DFT results

Compound	Symmetry	Case	Functional	Remark	Result	observed
Cu4SnPbSe6	Cm	-	r2SCAN+rVV10	-	D(E) averaged from about 0.4 eV below to about 0.4 eV above EF 0.378 states/eV per atom	-
Zn4HgSTe4	R3m	+0.5% [1-100] uniaxial strain	hybrid DFT (HSE06)	-	calculated direct gap Eg,dir 0.690 eV; E_strained − E_unstrained 0.124 meV atom⁻¹; σ (uniaxial, tension positive) 0.280 GPa	-
magnesium cyanamide	R-3m	-0.5% [0001] uniaxial strain	GW (G0W0 from r2SCAN)	-	calculated E_gap 6.44 eV	-
Pb3BaF8	Pm-3m	-	PBE0-1/3+SOC	-	Voigt–Reuss–Hill shear modulus 25.19 GPa; Young's modulus (Voigt–Reuss–Hill average) 67.49 GPa; elastic constant C11 108.0 GPa; elastic constant C12 51.13 GPa; elastic constant C44 23.23 GPa; Γ-point frequency of the computational cell's topmost phonon branch 333.1 cm-1	-
PtNb2	I4/mcm	(001) plane strained biaxially by +1.6%	WC	-	D(E) averaged from about 0.2 eV below to about 0.2 eV above EF 0.964 states/eV per atom	-
Sc2Sr2O5	P4/mmm	-	SCAN+rVV10	-	cell volume per atom 14.4 Å3/atom	-
In3AlN2PAs	P1	-	DFT (r2SCAN)	-	average distance d_avg from Al to the 2 nearest atoms 1.893 Å	-
Ge2Si	I41/amd	+1% biaxial strain in the (110) plane	Tersoff (force field)	-	E_strained − E_unstrained 2.044 meV atom⁻¹; average in-plane normal stress (+ tensile, − compressive) 1.493 GPa	-
LiNaH4O2BrI	Pm	at p = 8 GPa	hybrid DFT (HSE06)	-	calculated E_gap 5.46 eV	-
YSc2InN4	Pmm2	-2% biaxial strain in the (010) plane	DFT-PBEsol	-	E_strained − E_unstrained 13.14 meV atom⁻¹; average in-plane normal stress (+ tensile, − compressive) -8.790 GPa	-
In3GaNAs3	P3m1	-	PET-OMat-S (machine-learned potential)	-	elastic constant C44 23.90 GPa; Poisson's ratio from the Hill-averaged bulk and shear moduli 0.299; calculated Vickers hardness (empirical relation) 4.071 GPa; longitudinal sound speed in the polycrystalline material 4.132 km/s; S-wave velocity of the polycrystalline material 2.211 km/s; elastic Debye temperature θD 252.9 K	-
vacancy-ordered double perovskite cesium hexachloroplumbate(IV)	-	-	DFT (r2SCAN)	-	enthalpy of formation -1.60 eV atom⁻¹	-
AlScN2	P4/mmm	-	PET-MAD-S 1.6+D3(BJ) (machine-learned potential)	-	cell volume per atom 9.8 Å3/atom	-
Cd2HgZnTe4	Pmm2	-	N12	-	bulk modulus 40 GPa	-
Te	P3121	-	DFT-PBEsol	-	calculated E_gap 0.00 eV	band gap = 0.33 eV
TiNbSi2As2	P4mm	-	SevenNet-0 (machine-learned potential)	-	elastic constant C44 25.04 GPa; Poisson's ratio from the Hill-averaged bulk and shear moduli 0.359; longitudinal sound speed in the polycrystalline material 5.684 km/s; S-wave velocity of the polycrystalline material 2.667 km/s; elastic Debye temperature θD 352.6 K	-
Co2Si2Ge	P-3m1	-	SevenNet-0 (machine-learned potential)	-	bulk modulus 138 GPa	-
AuCuO2	R-3m	-	DFT (r2SCAN)	without LO-TO splitting	highest-frequency Γ mode without LO–TO splitting 639 cm-1	-
Ca2PF	Pmmn	(001) plane strained biaxially by +1%	DFT (r2SCAN)	-	frequency of the lowest Γ-point optical mode (negative values denote imaginary frequencies) 94.81 cm-1	-
Pd3Ba2	Immm	-	DFT (r2SCAN)	without LO-TO splitting	highest-frequency Γ mode without LO–TO splitting 151 cm-1	-
Cu2CaSiSe4	I-42m	constrained to the CaCu2SiS4 lattice	SevenNet-0 (machine-learned potential)	without LO-TO splitting	highest-frequency Γ mode without LO–TO splitting 456 cm-1	-
GaCoMn2	F-43m	-	DFT-PBEsol	doubtful	cell volume per atom 11.4 Å3/atom	-
CrNi2Ag	P4/mmm	at 10 GPa	N12	-	frequency of the lowest Γ-point optical mode (negative values denote imaginary frequencies) 111.1 cm-1	-
Zr2Pt2GePb	R3m	-	DFT-PBEsol	-	frequency of the lowest Γ-point optical mode (negative values denote imaginary frequencies) 74.56 cm-1	-
PtPd3S4	Fmmm	-	TM	-	calculated E_gap 0.00 eV	-
ThZnBr6	C2/m	-	rVV10	-	enthalpy of formation -1.62 eV atom⁻¹	-
Mo2P3	P-6m2	-	WC	-	D(E) averaged from about 0.2 eV below to about 0.2 eV above EF 0.222 states/eV per atom	-
NaMgSb	F-43m	-	DFT-PBEsol	-	direction-averaged hole mass mh (harmonic mean) 0.222 mₑ; Voigt–Reuss–Hill shear modulus 20.91 GPa; Young's modulus (Voigt–Reuss–Hill average) 52.10 GPa; elastic constant C11 62.27 GPa; elastic constant C12 20.12 GPa	-
Ta2GaC MAX phase	P63/mmc	+1.2% biaxial strain in the (0001) plane	DFT-PBEsol	without LO-TO splitting	highest-frequency Γ mode without LO–TO splitting 675 cm-1	-
α-zirconium	-	+3% [11-20]/[0001] shear strain	hybrid DFT (HSE06)	-	calculated E_gap 0.00 eV	unstrained Zr (hexagonal, P63/mmc): band gap = 0 eV (a metal, no gap)
YPdGe2	R-3m	-	hybrid DFT (HSE06)	-	D(E) averaged from about 0.2 eV below to about 0.2 eV above EF 0.263 states/eV per atom; avg. Fermi velocity vF 7.141 10⁵ m/s	-
ZnCo4Nb3	R-3m	constrained to the Cr3Co4Zn lattice	DFT (r2SCAN)	without LO-TO splitting	highest-frequency Γ mode without LO–TO splitting 337 cm-1	-